Calculated properties

DFT (r2SCAN) gives L21 TiNi2Ga a DOS near EF (about ±0.2 eV) of 0.793 states/eV per atom, a mean Fermi velocity ⟨vF⟩ of 3.026 10⁵ m/s, a Hill-averaged shear modulus GH of 60.37 GPa, a modulus of elasticity (Hill average) of 163.3 GPa, a stiffness matrix element C11 of 220.5 GPa and a stiffness matrix element C12 of 166.0 GPa.
DFT (PBEsol) predicts that Na3SbTe4 (I-43m) has a volume of 30.8 Å3/atom.
PET-OMat-S (machine-learned potential) gives ordered RhAl1.5In1.5 (Pmc2_1) (at 2 GPa) a volume of 18.4 Å3/atom.
DFT (PBEsol) predicts that Pb7Se3Te4 (R-3m) (R-3m order with 29% unlike pairs) has a volume of 31.2 Å3/atom.
DFT (r2SCAN) gives ordered SrPt2Ga1.5Al0.5 (P-4m2) (+1% uniaxial strain along [001]) a volume of 19.6 Å3/atom.
DFT (r2SCAN) gives Hg2Zn2Se3Te (C2) a heat of formation of -0.49 eV/atom.
MACE-MPA-0 (machine-learned potential) gives TiAg5 (P4/mmm) a Hill-averaged shear modulus GH of 25.70 GPa, a modulus of elasticity (Hill average) of 70.15 GPa, a stiffness matrix element C11 of 128.5 GPa, a stiffness matrix element C12 of 49.47 GPa, a stiffness matrix element C13 of 78.49 GPa and a stiffness matrix element C33 of 111.3 GPa.
DFT (PBEsol) predicts that Pb2FeTaO6 (P4/mmm) (-3.6% biaxial strain in the (110) plane) (remark: not the ground state; doubtful) has a reflectivity at 589 nm of 21.29 %, a RI at 589 nm of 2.529, a RI at 193 nm of 2.079 and an extinction coefficient κ (λ = 193 nm) of 1.889.
hybrid DFT (HSE06) gives Mg5ZrTa3 (C2/m) (C2/m order with 50% unlike pairs) a DOS near EF (about ±0.4 eV) of 0.424 states/eV per atom.
DFT (PBEsol) gives C11b molybdenum digermanide (+1.6% uniaxial strain along [110]) a DOS near EF (about ±0.2 eV) of 0.223 states/eV per atom, a mean Fermi velocity ⟨vF⟩ of 3.933 10⁵ m/s, an E(ε) − E(0) of 4.115 meV atom⁻¹ and a uniaxial stress (tension positive) of 5.637 GPa.
MS1 predicts that TiRhCoGe (R3m) has a total magnetic moment per atom of 0.00 Bohr magnetons per atom.
rev-vdW-DF2 gives SnS2 (stannic sulfide) (R-3m) (+0.5% biaxial strain in the (10-10) plane) a volume of 23.2 Å3/atom.
WC gives ZrWCrC (P-6m2) (remark: doubtful: it includes the strain energy of another functional's geometry) a heat of formation of 0.01 eV/atom.
PET-OMat-S (machine-learned potential) predicts that Al3In3Sb4As2 (P3m1) (remark: without LO-TO splitting) has a top zone-centre optical mode of 332 1/cm.
WC predicts that FeAu (Pm-3m) (remark: not the ground state) has a DOS near EF (about ±0.2 eV) of 1.605 states/eV per atom, a spin polarization P close to the Fermi level of -83.40 % and a max. atomic spin moment ms of 2.801 Bohr magnetons. In the lab, FeAu (P4/mmm) shows an ordered moment of 2.5 μB (film, for Fe).
mBEEF predicts that HgSnBi (I4mm) (remark: doubtful: it relaxed to a cell whose proportions differ from the given one's by over 8%) has a heat of formation of 0.15 eV/atom.